At the MACE-MPA-0 (machine-learned potential) level, Au3AgPt2Cr2 [Fmmm] shows a mean atomic volume of 16.7 A^3/atom.

According to PBEsol+DMFT, PdZr2Si2 [P4/mbm] has a computed E_gap of 0.00 eV.

At the r²SCAN level, Hg4CdMgS6 [Cm] ([100] axis strained uniaxially by +1.6%) shows a mean atomic volume of 25.5 A^3/atom.

According to r²SCAN, PtPd3CoRu5 [Pmm2] (lattice fixed to that of Fe5CoPd3Pt) has an average DOS within approximately ±0.2 eV of the Fermi level of 1.132 states/eV per atom, a near-E_F spin polarization of 0.06 % and a highest spin moment of any atom of 1.873 μB.

At the GGA-PBEsol level, ZnPb3S2Te2 [P3m1] shows a computed direct band gap of 1.143 eV.

According to LDA, A15 Mo3Ge [Pm-3n] (at 4.5 gigapascals) has an average DOS within approximately ±0.2 eV of the Fermi level of 0.505 states/eV per atom.

According to r²SCAN, ScWO4 [Cmmm] has a lattice parameter along the a axis of 6.654 Å, a unit-cell parameter b of 6.939 Å, a lattice constant c of 3.009 Å, a ρ_calc of 6.998 g cm⁻³ and an average nearest-neighbor distance of 1.971 Å.

According to r²SCAN, Sn3CdSe4 [R-3m] (R3m atomic arrangement with 12% mixed pairs) has a relative energy E_rel (reference: R-3m ordering) of -5.398 meV/atom.

At the HSE06+D3 level, NbOBrI2 [C2/m] (at 2 gigapascals) shows a computed direct band gap of 1.529 eV.

At the GGA-PBEsol level, chalcopyrite CdSnAs2 [I-42d] (+1.5% biaxial strain in the (110) plane, other dimensions held) shows a computed E_gap of 0.00 eV. In experiments on unstrained CdSnAs2 (chalcopyrite, I-42d), the band gap is 0.26 eV (298 K).

At the HSE12 level, GaSCl [Amm2] (-0.75% biaxial strain in the (001) plane) shows a computed E_gap of 4.31 eV.

According to MACE-MPA-0 (machine-learned potential), Mo4W2Nb3 [P-3m1] has a mean atomic volume of 16.5 A^3/atom.

At the LDA level, Nb2V3N5 [P-6m2] shows an average DOS within approximately ±0.2 eV of the Fermi level of 0.182 states/eV per atom.

At the LDA level, KNbO3 [Pm-3m] (+0.5% uniaxial strain along [001]) shows a mean atomic volume of 12.4 A^3/atom. Experimentally, unstrained KNbO3 (P4mm) has a volume of 12.98 Å³/atom (diffraction).

According to HSE, NbRh2 [Fd-3m] has a mean atomic volume of 15.2 A^3/atom.

At the LDA level, FeRuIrMgC [Pmmm] (remark: not the ground state) shows an average DOS within approximately ±0.2 eV of the Fermi level of 0.881 states/eV per atom, a near-E_F spin polarization of -41.47 % and a highest spin moment of any atom of 0.962 μB.

At the LDA level, Hf4S4Se3Te [P3m1] shows an average DOS within approximately ±0.4 eV of the Fermi level of 0.193 states/eV per atom.

At the MACE-MPA-0 (machine-learned potential) level, TiZr2HfN4 [C2] shows a mean atomic volume of 11.5 A^3/atom.

At the GAM level, VMgBr6 [R-3] shows a net magnetic moment μ of 0.12 μ_B/atom.

At the LDA level, AlTa5 [Cmmm] shows an average DOS within approximately ±0.2 eV of the Fermi level of 0.956 states/eV per atom.

At the vdW-DF-C09 level, cubic BaZrO3 [Pm-3m] (-1% biaxial strain in the (110) plane) shows a mean atomic volume of 14.5 A^3/atom. In the lab, unstrained BaZrO3 (Pm-3m) shows a volume of 14.73 Å³/atom (diffraction).

At the HSE06@PBE level, KHgO [C2/m] shows a computed E_gap of 1.64 eV.

At the HSE level, RuZr6C [P-1] (lattice fixed to that of Zr6RuO) shows a computed E_gap of 0.00 eV.

According to GGA-PBEsol, PtCsO6I [P312] (remark: without LO-TO splitting) has a top zone-centre optical mode of 640 1/cm.